Simulation summary

PBE+U predicts that GaFeNiO4 in Imma has a largest local magnetic moment (spin contribution) of 4.220 μ_B.
PBE+U gives NiTlCaO4 in P212121 a largest local magnetic moment (spin contribution) of 2.050 μ_B.
rev-vdW-DF2 predicts that FeZnTe2 in P-4m2 (+1.2% uniaxial strain along [110]) has a largest local magnetic moment (spin contribution) of 2.704 μ_B, a strain energy of 0.213 meV per atom and a σ_uniaxial (tensile > 0) of 0.264 GPa.
r²SCAN gives Ni2V4O9F3 in Amm2 a largest local magnetic moment (spin contribution) of 1.640 μ_B.
PBE+U gives rutile MnF2 in P42/mnm a largest local magnetic moment (spin contribution) of 4.693 μ_B. Experimentally, it has an ordered moment of 5 μB (rutile, for Mn).
PBE+U gives quadruple perovskite Mn7NaO12 in Im-3 a largest local magnetic moment (spin contribution) of 3.970 μ_B.
HSE06 predicts that VTiNb2S8 in Cm (+1% biaxial strain in the (001) plane) has a largest local magnetic moment (spin contribution) of 1.563 μ_B.
GGA-PBE predicts that Mn2SeTe in P-6m2 (-1% biaxial strain in the (11-20) plane) has a largest local magnetic moment (spin contribution) of 3.864 μ_B, a strain energy of 1.590 meV per atom and an average of the two in-plane principal stresses (tension taken as positive) of -0.975 GPa.
r²SCAN predicts that CrO in P42/mmc (-0.8% biaxial strain in the (001) plane) has a largest local magnetic moment (spin contribution) of 3.386 μ_B, a strain energy of 0.970 meV per atom and an average of the two in-plane principal stresses (tension taken as positive) of -1.430 GPa.
WC predicts that VLiF3 in R-3 (-1.5% biaxial strain in the (0001) plane) has a largest local magnetic moment (spin contribution) of 2.164 μ_B.
PBE+U+D3(BJ) gives Zn3CuO4 in P3m1 (on the lattice of CdZn3O4) (remark: doubtful: the run may have ended in a false, metastable or unconverged electronic or spin state) a largest local magnetic moment (spin contribution) of 0.003 μ_B.
HSE06 gives Fe2Sr3O5Br2 in I4/mmm (+1.5% biaxial strain in the (001) plane) (remark: not the ground state) a largest local magnetic moment (spin contribution) of 3.915 μ_B. In the lab, unstrained Fe2Sr3O5Br2 (I4/mmm) shows an ordered moment of 4.08 μB (for Fe, 4 K, neutron powder diffraction).
r²SCAN predicts that NiCoSiO4 in P21/c has a largest local magnetic moment (spin contribution) of 2.710 μ_B.
r²SCAN predicts that La2CoIrO6 in P21/c has a largest local magnetic moment (spin contribution) of 2.700 μ_B.
PBE+U predicts that RhMnLiF6 in P42nm has a largest local magnetic moment (spin contribution) of 4.660 μ_B.
HSE06 predicts that InMn2BiO6 in R3 has a largest local magnetic moment (spin contribution) of 4.245 μ_B.
r²SCAN predicts that FeSb2F12 in I-42d has a largest local magnetic moment (spin contribution) of 3.740 μ_B.
PBE+U predicts that Ni6Pd3Gd5As7 in P-6 has a largest local magnetic moment (spin contribution) of 6.900 μ_B.
PBE+U gives Mn3Na2Te3O16 in C2 a largest local magnetic moment (spin contribution) of 3.810 μ_B.
PBE+U predicts that VBiMn2O6 in Cmcm has a largest local magnetic moment (spin contribution) of 4.580 μ_B.
vdW-DF-C09 gives AlNiLa2O6 in P4/mmm (remark: doubtful) a largest local magnetic moment (spin contribution) of 0.206 μ_B.
PBE+U predicts that BiCoO4 in Imma has a largest local magnetic moment (spin contribution) of 0.000 μ_B.
HSE06 predicts that VNb4Se8 in P63/mmc (at 8 GPa) has a largest local magnetic moment (spin contribution) of 1.788 μ_B.
LDA+U gives CuH4VO4 in P-1 a largest local magnetic moment (spin contribution) of 1.886 μ_B.
PBE+U gives Sr2NiTl2O6 in I4/mmm a largest local magnetic moment (spin contribution) of 1.620 μ_B.
GGA-PBE gives FeTiBi2O6 in Amm2 (-4.5% biaxial strain in the (001) plane) a largest local magnetic moment (spin contribution) of 3.378 μ_B, a strain energy of 37.33 meV per atom and an average of the two in-plane principal stresses (tension taken as positive) of -8.076 GPa.
GGA-PBE gives Ga2Ni3La in P-62m a largest local magnetic moment (spin contribution) of 0.000 μ_B.
TPSS gives IrRuLi4O6 in C2 (+1.6% biaxial strain in the (010) plane) a largest local magnetic moment (spin contribution) of 1.673 μ_B.
LDA predicts that SnMnCaO4 in Imma (+3% uniaxial strain along [100]) has a largest local magnetic moment (spin contribution) of 4.363 μ_B, a strain energy of 4.200 meV per atom and a σ_uniaxial (tensile > 0) of 3.177 GPa.
RPBE gives Li4TaCo3O8 in R-3m (-3% uniaxial strain along [0001]) a largest local magnetic moment (spin contribution) of 2.679 μ_B.
r²SCAN predicts that Mn2STe in Cm has a largest local magnetic moment (spin contribution) of 3.949 μ_B.
r²SCAN gives NiLaBa3O6 in R-3c a largest local magnetic moment (spin contribution) of 1.120 μ_B.